Calculated properties

Ti2Pt3 (I4/mmm)
functional: r2SCAN meta-GGA
c33: 352.6 GPa
c44: 94.15 GPa
Voigt-Reuss-Hill Poisson ratio ν_VRH: 0.343
speed of sound (longitudinal, polycrystalline): 4.622 km s⁻¹
polycrystalline shear wave velocity: 2.259 km s⁻¹
θD^el: 304.5 K

Nb4CuAl (I422)
functional: HSE06 hybrid DFT
c33: 319.5 GPa
c44: 97.76 GPa
Voigt-Reuss-Hill Poisson ratio ν_VRH: 0.294
speed of sound (longitudinal, polycrystalline): 6.149 km s⁻¹
polycrystalline shear wave velocity: 3.322 km s⁻¹
θD^el: 433.0 K

LaAgZnAl2 (I-4m2)
functional: DFT (PBEsol)
c33: 122.2 GPa
c44: 41.89 GPa
free-carrier plasma energy averaged over all directions: 5.198 eV
in-plane Drude plasma frequency: 4.958 eV
ħω_p,c: 5.647 eV
orientation-averaged ρλ product: 13.70 10⁻¹⁶ Ω m²

CaMg2Sb2 (P-3m1), at 2 GPa
functional: DFT (PBEsol)
c33: 78.17 GPa
c44: 34.07 GPa
Voigt-Reuss-Hill Poisson ratio ν_VRH: 0.253
speed of sound (longitudinal, polycrystalline): 4.684 km s⁻¹
polycrystalline shear wave velocity: 2.692 km s⁻¹
θD^el: 297.9 K
expt.: CaMg2Sb2 (P-3m1) at ambient pressure: longitudinal speed of sound = 4.33 km/s (polycrystal), transverse speed of sound = 2.716 km/s (polycrystal)

ZrPt2S2Se4 (P3m1)
functional: HSE06+D3(BJ)
c33: 53.35 GPa
c44: 33.24 GPa
Voigt-Reuss-Hill Poisson ratio ν_VRH: 0.210

WNbMo3 (R3m)
functional: DFT (PBEsol)
c33: 409.4 GPa
c44: 141.1 GPa
free-carrier plasma energy averaged over all directions: 7.403 eV
in-plane Drude plasma frequency: 7.269 eV
ħω_p,c: 7.663 eV
orientation-averaged ρλ product: 7.817 10⁻¹⁶ Ω m²

TlAlNAs (R3m)
functional: r2SCAN meta-GGA
c33: 87.38 GPa
c44: 6.84 GPa
Voigt-Reuss-Hill Poisson ratio ν_VRH: 0.374
speed of sound (longitudinal, polycrystalline): 3.327 km s⁻¹
polycrystalline shear wave velocity: 1.493 km s⁻¹
θD^el: 187.9 K

PtPbBiO6 (P312)
functional: DFT (PBEsol)
c33: 73.99 GPa
c44: 46.05 GPa
Voigt-Reuss-Hill Poisson ratio ν_VRH: 0.283
speed of sound (longitudinal, polycrystalline): 3.902 km s⁻¹
polycrystalline shear wave velocity: 2.145 km s⁻¹
θD^el: 295.3 K

Pb2CaBiBr2Cl (P4/mmm)
functional: HISS
c33: 69.19 GPa
c44: 9.75 GPa
Voigt-Reuss-Hill Poisson ratio ν_VRH: 0.317
speed of sound (longitudinal, polycrystalline): 2.963 km s⁻¹
polycrystalline shear wave velocity: 1.532 km s⁻¹
θD^el: 156.2 K

ZrTa5Pt2 (P-4m2)
functional: DFT (PBEsol)
c33: 428.5 GPa
c44: 76.44 GPa
Voigt-Reuss-Hill Poisson ratio ν_VRH: 0.299
speed of sound (longitudinal, polycrystalline): 4.699 km s⁻¹
polycrystalline shear wave velocity: 2.516 km s⁻¹
θD^el: 323.5 K

Ni2Cu2Ge (P-3m1)
functional: DFT (PBEsol)
c33: 279.3 GPa
c44: 34.76 GPa
free-carrier plasma energy averaged over all directions: 6.051 eV
in-plane Drude plasma frequency: 6.247 eV
ħω_p,c: 5.640 eV
orientation-averaged ρλ product: 7.926 10⁻¹⁶ Ω m²

NbCr2C2 (R-3m)
functional: DFT (PBEsol)
c33: 435.5 GPa
c44: 56.53 GPa
Voigt-Reuss-Hill Poisson ratio ν_VRH: 0.325
speed of sound (longitudinal, polycrystalline): 7.509 km s⁻¹
polycrystalline shear wave velocity: 3.822 km s⁻¹
θD^el: 586.2 K

ScBiO2I2 (P4mm)
functional: HSE06+D3(BJ)
c33: 43.85 GPa
c44: 11.01 GPa
Voigt-Reuss-Hill Poisson ratio ν_VRH: 0.269

LaAu2GeSi (I4mm)
functional: HSE06 hybrid DFT
c33: 171.4 GPa
c44: 66.51 GPa
Voigt-Reuss-Hill Poisson ratio ν_VRH: 0.289
speed of sound (longitudinal, polycrystalline): 4.133 km s⁻¹
polycrystalline shear wave velocity: 2.250 km s⁻¹
θD^el: 274.7 K

WRu5Al4 (P4/mmm)
functional: DFT (PBEsol)
c33: 353.5 GPa
c44: 135.6 GPa
Voigt-Reuss-Hill Poisson ratio ν_VRH: 0.294
speed of sound (longitudinal, polycrystalline): 6.250 km s⁻¹
polycrystalline shear wave velocity: 3.374 km s⁻¹
θD^el: 471.2 K

Ta3Cr2 (R-3m)
functional: HSE06 hybrid DFT
c33: 286.8 GPa
c44: 137.8 GPa
Voigt-Reuss-Hill Poisson ratio ν_VRH: 0.313
speed of sound (longitudinal, polycrystalline): 5.018 km s⁻¹
polycrystalline shear wave velocity: 2.619 km s⁻¹
θD^el: 350.9 K